DFT results

Measurements on LaCuOS (P4/nmm) find a = 3.994, c = 8.521 Å. When LaCuOS (P4/nmm) is calculated with HSE06+D3, the lattice constant a is 3.931 Å and the lattice constant c is 8.328 Å.